Computed values

Calculations on a neutral Sb-on-Bi antisite (site 1 of 2) in GeBi2Sb2Te7 (space group P3m1) (36-atom cell, from the pure elements) with LDA yield a formation energy of 0.19 eV. As measured, TiO2 (rutile, P42/mnm) has a mean surface energy of 2.2 J/m² (anhydrous surface). Calculations on the (100) surface of TiO2(B) (space group C2/m) (17.3 Å film) with PBE+U yield a surface formation energy of 0.83 J/m². With PET-MAD-S 1.6 (machine-learned potential), we obtain for C4Si3W (space group P3m1) a V/N of 10.9 Å3/atom. Calculations on PtRu (11-20) (space group P-6m2) (t_film = 5.5 Å) with r2SCAN+rVV10 yield a vacuum work function of 5.02 eV. Calculations on Ge2NiRu (space group P21) with PBEsol yield a shortest interatomic distance of 2.409 angstrom. Calculations on C2SiW (11-20) (space group P63mc) (t_film = 7.7 Å) with PBE (remark: doubtful: it includes the strain energy of another functional's geometry) yield a surface formation energy of 1.94 J/m². With PBE+D3(BJ), we obtain for Cl2InTe2Y (space group Pc) an E_f of -1.26 eV atom⁻¹. With PET-OMAD-S (machine-learned potential), we obtain for MgZn3Si4N8 (space group P1) an E_f of -1.03 eV atom⁻¹. With PBE+D3(BJ), we obtain for a neutral tungsten vacancy (site 3 of 3) in ordered W0.75Mo0.25S2 (space group Pmm2) (24 atoms per supercell, pure elements as reference) a formation energy of 6.68 eV. With HSE06, we obtain for AsGa3PSb (010) (space group Imm2) (t_film = 8.1 Å) a calculated Eg (direct) of 1.374 eV. When SnO2 (P42/mnm) is measured, the ionisation energy is 7.9 eV (valence band maximum relative to vacuum). With PBE, we obtain for the (001) surface of rutile SnO2 (space group P42/mnm) (8.1 Å film) an ionization energy of 6.46 eV. With PBEsol, we obtain for CaF4Mg (space group P4/mmm) a mass density of 3.332 g/cm³, an average nearest-neighbor distance ⟨dNN⟩ of 2.216 angstrom, a mean separation ⟨d⟩ between calcium and its 8 closest neighbors of 2.299 angstrom and a mean separation ⟨d⟩ between magnesium and its 8 closest neighbors of 2.199 angstrom. With PBE, we obtain for O4RuW (001) (space group P-421m) (t_film = 17.0 Å) (remark: doubtful: it includes the strain energy of another functional's geometry) a surface formation energy of 1.68 J/m². Calculations on ordered Si0.5Ge0.5O2 (100) (space group P21) (t_film = 4.3 Å) with HSE06@PBE yield an ionization energy of 9.66 eV. With r2SCAN, we obtain for AuCuSn8 (010) (space group C222) (t_film = 6.1 Å) (remark: doubtful: it includes the strain energy of another functional's geometry) a surface formation energy of 0.30 J/m². With PBEsol, we obtain for ordered Sc0.5In0.5N (space group C2/m) a calculated maximum gap around the Fermi energy of 1.439 eV and a calculated E_gap (HOMO-LUMO) of 1.439 eV. Calculations on a neutral lithium self-interstitial in InLiO2 (space group P4/nmm) (+1.5% biaxial strain in the (001) plane of the ordered structure, 32-atom supercell) with PBE+D3(BJ) yield a max. displacement of host atoms of 0.160 angstrom. Calculations on neutral antisite molybdenum on the niobium sublattice (site 1 of 2) in MoNb2ReS8 (space group Pmm2) (24 atoms per supercell) with r2SCAN+D3(BJ) (remark: doubtful) yield a density of states N(E) averaged over approximately EF ± 0.4 eV of 0.133 states/eV per atom. With LDA, we obtain for a free-standing 2D crystal of 3R-S2W (thickness 1 layer) an energy of cleavage of 0.19 J/m². With MACE-MPA-0 (machine-learned potential), we obtain for ordered W0.75Mo0.25 (010) (space group Cmmm) (t_film = 6.7 Å) a surface formation energy of 3.15 J/m². With PBEsol, we obtain for the (11-20) surface of MgGeN2 (space group P3m1) (6.4 Å film) an ionization energy of 5.10 eV. With PBE, we obtain for ordered Ga0.25Al0.75N (11-20) (space group R-3m) (t_film = 7.3 Å) a conduction band minimum below the vacuum level of 4.35 eV. Calculations on AgGeLa3S7 (space group P63) with r2SCAN yield an average electron effective mass of 1.01 m0. In experiments on Rb2ZrCl6 (Fm-3m), the volume is 29.29 Å³/atom (diffraction). Calculations on vacancy-ordered double perovskite Rb2ZrCl6 (space group Fm-3m) with r2SCAN yield a V/N of 29.6 Å3/atom.